Computed values

## trigonal NaLi3CaC18As (P3m1, no. 156)
r2SCAN results
atomic volume: 10.6 A^3/atom

## Ba2ErCl7 (P21/c)
r2SCAN+rVV10 results
atomic volume: 27.3 A^3/atom
expt.: volume = 27.70 Å³/atom (300 K, diffraction)

## rhombohedral Ba4GaSb3O12 (R-3m, no. 166)
r2SCAN+rVV10 results
atomic volume: 14.1 A^3/atom

## cubic Pt3Ga7 (Im-3m, no. 229)
r2SCAN results
atomic volume: 17.0 A^3/atom

## Cs2Rb8Cr11Te16 (P1)
r2SCAN results
atomic volume: 36.4 A^3/atom

## rhombohedral ordered Ga0.25Al0.75N (R3m, no. 160)
r2SCAN results
atomic volume: 10.7 A^3/atom

## tetragonal Pt2HfO6 (P42/mnm, no. 136)
r2SCAN results
atomic volume: 11.5 A^3/atom

## tetragonal Ga2Ge2Se (I41/amd, no. 141)
r2SCAN results
atomic volume: 23.7 A^3/atom

## trigonal MnFe2Rh3 (P-3m1, no. 164)
r2SCAN results
atomic volume: 13.7 A^3/atom

## tetragonal LaNiSi (I41md, no. 109)
r2SCAN results
atomic volume: 20.4 A^3/atom

## monoclinic PrBO3 (C2/c, no. 15)
HSE06 results
atomic volume: 12.2 A^3/atom

## rhombohedral NF3 (R3m, no. 160)
HSE06+D3 results
atomic volume: 17.7 A^3/atom

## AuRhS2 (Pmmm)
r2SCAN results
atomic volume: 19.3 A^3/atom

## rhombohedral In2Ta4O11 (R-3c, no. 167)
r2SCAN results
atomic volume: 12.6 A^3/atom

## Cu5ZnSi (P4/mmm)
r2SCAN results
atomic volume: 12.8 A^3/atom

## V6GaAs (P4/mmm)
r2SCAN+rVV10 results
atomic volume: 13.5 A^3/atom